First-principles data

r2SCAN gives a pair made of Si on the Hf site and interstitial N in baddeleyite-type hafnium dioxide (energetically preferred configuration in each charge state) (remark: not checked against measurements) a minimum principal component of the elastic dipole tensor, charge state -1, Fermi level at the valence band maximum (positive for expansion) of 1.8 eV, a middle eigenvalue of the elastic dipole tensor, charge state -1, EF at the valence band maximum (positive for lattice expansion) of 12.2 eV and a maximum eigenvalue of the elastic dipole tensor Pij for q = -1 and EF = E_VBM (positive = expansive) of 22.4 eV.
r²SCAN+rVV10//rev-vdW-DF2 predicts that the reaction CCHCHCHCO* + O* → CCHCCHCO* + OH* on Co(0001) (remark: the same calculation in rev-vdW-DF2 missed its lab check; its magnetic state may differ from rev-vdW-DF2's) has a reaction barrier referenced to the separately adsorbed reactants of 1.39 eV.
scalar-relativistic Hartree-Fock gives a free pair of neutral beryllium and indium atoms (lowest state found, classical two-body scattering using the repulsive portion of V(R), COM collision energy) (remark: not checked against measurements) a transport cross section at 100 eV of 2.44 Å², a transport cross section at 300 eV of 1.34 Å², a transport cross section at 1000 eV of 0.581 Å² and a transport cross section at 3000 eV of 0.241 Å².
rev-vdW-DF2 predicts that C40 vanadium disilicide has a ΔHf of -0.4 eV per atom. In the lab, VSi2 (P6222) shows a formation enthalpy of -112 kJ/mol (give or take 0.021, by high-temperature calorimetry).
optB88-vdW//rev-vdW-DF2 predicts that the (101) surface of WSi2 [I4/mmm] (outer planes as cut: W/Si/Si/W at depths of 0.0/1.0/2.0/3.0 Å, axes: 3.2 × 3.2 × 7.9 Å) (remark: not checked against measurements) has a surface energy σ (at mid-range chemical potentials) of 3.9 J/m2.
PBEsol on HSE06 geometries predicts that an O vacancy with added 2 F (charge 0; 1.5 Å into the amorphous InGaZnO4 from the interface; nearest its centre are F at 1.0 Å, Zn at 1.5 Å and F at 1.7 Å) in a stack of amorphous SiO2 on amorphous InGaZnO4 (model 2) (remark: atoms' shifts narrowly missed their lab check; one small model of the interface; includes a wider rearrangement of the stack) has an initial-state Zn 2p binding energy shift due to the defect, for a single atom 1.5 Å from the defect centre of 0.17 eV, an initial-state In 3d binding energy shift due to the defect, for a single atom 2.3 Å from the defect centre of 0.56 eV, an initial-state O 1s binding energy shift due to the defect, for a single atom 2.4 Å from the defect centre of 0.34 eV, an initial-state O 1s binding energy shift due to the defect, for a single atom 2.6 Å from the defect centre of 0.40 eV, an initial-state Zn 2p binding energy shift due to the defect, for a single atom 2.9 Å from the defect centre of 0.27 eV and an initial-state Ga 2p binding energy shift due to the defect, for a single atom 2.9 Å from the defect centre of -0.05 eV.
r2SCAN gives Zr2SbP [P63/mmc] (r2SCAN structure) a (ρ₀λ)_a, constant mean free path of 34.8 ×10⁻¹⁶ Ω m², a c-axis ρ₀λ figure of merit in the constant-mean-free-path approximation of 46.9 ×10⁻¹⁶ Ω m² and a resistivity × mean free path (constant MFP, based on direction-averaged conductivity) of 38.0 ×10⁻¹⁶ Ω m².
PBEsol + transition-state theory with r²SCAN vibrations gives zirconium trialuminide (Al3Zr) [#139] (D0_23 phase at stoichiometry) (remark: the same calculation in r2SCAN missed its lab check on diffusion in compounds; may not be converged with the cell's size; a lower path may exist) an activation energy for net-transport (non-tracer) diffusion of Zr along the c axis at 300 °C of 5.34 eV, a log₁₀ of the c-axis Zr diffusivity for net mass transport (not the tracer diffusivity) in cm²/s at 100 °C of -71.6, a log₁₀ of the c-axis Zr diffusivity for net mass transport (not the tracer diffusivity) in cm²/s at 300 °C of -46.4 and a log₁₀ of the c-axis Zr diffusivity for net mass transport (not the tracer diffusivity) in cm²/s at 400 °C of -39.4.
HSE06 predicts that Os on the Ga site in IGZO (InGaZnO4) [#10] (Ga and Zn ordered in rows, charge +3, spin 1, about Cs symmetry, nucleus: O with 1 Os at 1.76 Å and 2 Zn at 2.15 Å, 1.76 Å from the atom with the most spin) has a ¹⁷O HFC principal value Aii (lowest in magnitude) of 7.28 MHz, a ¹⁷O A-tensor eigenvalue of intermediate magnitude of 8.52 MHz, a ¹⁷O HFC principal value Aii (greatest in magnitude) of -37.6 MHz and a core spin-polarisation contribution to A_iso(¹⁷O) of 10.4 MHz.
ωB97X-D3(BJ) predicts that gaseous Si(CF3)3 (name: tris(trifluoromethyl)silicon) has a Hirshfeld charge q(Si) of 0.30 e, a Hirshfeld charge on each trifluoromethyl ligand of -0.10 e, a Hirshfeld spin population on the Si atom of 0.77 and a Hirshfeld spin population on each trifluoromethyl ligand of 0.07.
r2SCAN predicts that Mg on the Hf site in HZO (HfZrO4) [#2] (alloy with ordered site occupancies) has a distance between Mg and its nearest neighbor O in the 0 charge state of 2.04 Å, a displacement of Mg from the lattice site in charge state 0 of 0.24 Å, a distance between Mg and its nearest neighbor O in the -1 charge state of 2.01 Å and a displacement of Mg from the lattice site in charge state -1 of 0.18 Å.
ωB97M-V//PBE0-D3(BJ) predicts that the gas-phase reaction BiCl2(NEt2) → BiCl2 + NEt2 (remark: not checked against measurements) has a BDE_298 of 180.8 kJ mol⁻¹, a Gibbs energy change on reaction at 298 K and 1 bar of 124 kJ mol⁻¹, a Gibbs energy change on reaction at 500 K and 1 bar of 85 kJ mol⁻¹ and a Gibbs energy change on reaction at 700 K and 1 bar of 46 kJ mol⁻¹.
HISS gives Si on the P site in zinc-blende indium(III) phosphide [#216] (spin-polarized, total moment 1 μB at charge state 0 and 0 μB at charge state -1) (remark: from an extrapolated curve; such values missed their lab check) a lattice relaxation energy in charge state 0, starting from the relaxed structure of charge state -1 of 0.18 eV and a Huang–Rhys factor in charge state 0, starting from the geometry of charge state -1 of 11.
r2SCAN predicts that vacancy-compensated Sr-doped Pca2₁ ZrO2, Sr on 3.12% of cation sites and vacancies on 1.56% of O sites ((111) film, biaxial strain ε = -1%, one Zr31SrO63 quasirandom cell, lowest-lying unconstrained +P to −P path found, 32 f.u.) (remark: not checked against measurements) has a switching barrier Eb of 33.2 meV per formula unit.
scalar-relativistic MP2 predicts that a free pair of neutral scandium and lead atoms (lowest state found, classical two-body scattering using the repulsive portion of V(R), COM collision energy) (remark: not checked against measurements) has a transport cross section at 100 eV of 5.01 Å², a transport cross section at 300 eV of 3.04 Å², a transport cross section at 1000 eV of 1.63 Å² and a transport cross section at 3000 eV of 0.856 Å².
r2SCAN predicts that wurtzite-structure GaN with 25% of its cation sites occupied by Sc ((0001) film, biaxial strain ε = -1%, one Ga36Sc12N48 quasirandom cell, lowest-lying unconstrained +P to −P path found, 48 f.u.) (remark: not checked against measurements) has a switching barrier Eb of 96.1 meV per formula unit.